Computed values

ZrCl2 in Fmm2, no. 42 | r2SCAN+rVV10 | average volume per atom: 22 A^3/atom; vs observed: ZrCl2 (R3m): volume = 21.33 Å³/atom (diffraction)
B5PN2Sb2 in Imm2, no. 44 | HSE06 | calculated band gap: 0.0 eV
Pb7In3O2 in Cmmm, no. 65 | r2SCAN | calculated band gap: 0.0 eV
SnSiO4 in P312, -3% biaxial strain in the (0001) plane | PBEsol | average volume per atom: 19 A^3/atom